Simulation summary

| Crystal | Space group | Case | Method | Remark | Result | observed |
|---|---|---|---|---|---|---|
| B3 MgSe | - | - | evGW0 | - | computed band gap 4.82 eV | band gap 4.05 eV (zinc blende, 300 K) |
| DyVO4 | I41/amd | - | hybrid DFT (HSE06) | 4f levels left out | computed direct gap Eg^dir 4.49 eV | optical gap 3.72 eV (roughly, at an unstated temperature, by diffuse reflectance, on a polycrystal) |
| C15 LuFe2 | - | - | DFT (r2SCAN) | - | elastic shear modulus 26 GPa; tensile modulus 71 GPa | - |
| ScCuIn2 | I4/mmm | (112) facet | r2SCAN+rVV10 | - | specific surface energy 1.32 J m⁻² | - |
| MgSb2Se4 | C2/m | - | r2SCAN+rVV10 | - | mean atomic volume 26.7 Å^3/atom | - |
| Ce2OsSi | R3m | - | DFT (r2SCAN) | - | B0 97 GPa | - |
| RbGdCdSe3 | Cmcm | - | r2SCAN+rVV10 | - | mass density 5.48 g/cc; signed distance to the hull of all other phases (positive above) 16 meV atom⁻¹; energy of cohesion 3.98 eV per atom | - |
| NbS | P-6m2 | - | r2SCAN+rVV10 | - | net magnetic moment μ 0.00 μB per atom | - |